Compound; Space group; Case; lab value; Functional; Result
CdBeO2; Pmc2_1, orthorhombic; -; -; DFT (PBEsol); ΔE relative to Pmn21 -21.98 meV atom⁻¹
ReB2-type RuB2; P63/mmc; +1% uniaxial strain along [0001]; unstrained RuB2 (Pmmn): volume = 8.97 Å³/atom (diffraction); r2SCAN-L; average volume per atom 9.0 Å³ per atom
Fe9Ge; C2/m, monoclinic; pressure: 5 GPa; -; HISS; calculated E_g 0.00 eV
Al3BN2Sb2; P3m1, trigonal; -; -; r2SCAN+SOC; N(E) within ~0.2 eV of E_F 0.169 states/eV per atom